First-principles data

LDA run on InGa3Al2N6 (space group Cm), +1.5% biaxial strain in the (001) plane finished: average volume per atom = 11.6 A^3/atom
MACE-MPA-0 (machine-learned potential) run on Pt6ZnSi (space group P4/mmm) finished: average volume per atom = 14.9 A^3/atom
GGA-PBE run on SrCdZnAs2 (space group P3m1) finished: average volume per atom = 25.1 A^3/atom
PET-MAD-S 1.6 (machine-learned potential) run on trigonal TiTl2F6 (space group P-3m1) finished: average volume per atom = 16.1 A^3/atom
PET-MAD-S 1.6 (machine-learned potential) run on trigonal Nb2TaTiN4 (space group P3m1) finished: average volume per atom = 10.4 A^3/atom
GGA-PBEsol run on Sn2Ge3Se5 (space group C2/m) finished: average volume per atom = 23.3 A^3/atom
GGA-PBEsol run on rhombohedral PdCo (space group R-3m), under 4.5 GPa pressure finished: average volume per atom = 12.5 A^3/atom
MACE-MPA-0 (machine-learned potential) run on inverse perovskite PbBa3O, -0.8% equibiaxial strain in (001) finished: average volume per atom = 33.5 A^3/atom [measured: unstrained PbBa3O (Pm-3m): volume = 32.54 Å³/atom (diffraction)]
MACE-MPA-0 (machine-learned potential) run on orthorhombic YHO2 (space group Pnma) finished: average volume per atom = 12.3 A^3/atom
GGA-PBE run on tetragonal Hg2SeTe (space group P-4m2), -3% axial strain in the [001] direction finished: average volume per atom = 33.5 A^3/atom
Stillinger-Weber (force field) run on orthorhombic ZnCd4Te5 (space group Imm2), -4.5% equibiaxial strain in (001) finished: average volume per atom = 31.3 A^3/atom
GGA-PBEsol run on triclinic AlGaIn2N4 (space group P1), ordering with P1 symmetry, 56% of pairs unlike finished: average volume per atom = 13.1 A^3/atom
GGA-PBEsol run on Cd3Y2Pb3 (space group P-6m2) finished: average volume per atom = 27.3 A^3/atom
PET-OMat-S+D3(BJ) (machine-learned potential) run on trigonal SnHfS4 (space group P-3m1) finished: average volume per atom = 22.1 A^3/atom
PBE+U run on orthorhombic VRb2OF5 (space group Cmcm) finished: average volume per atom = 18.8 A^3/atom
LDA run on orthorhombic titanium monosilicide (TiSi) (space group Cmmm), -1% axial strain in the [100] direction finished: average volume per atom = 13.8 A^3/atom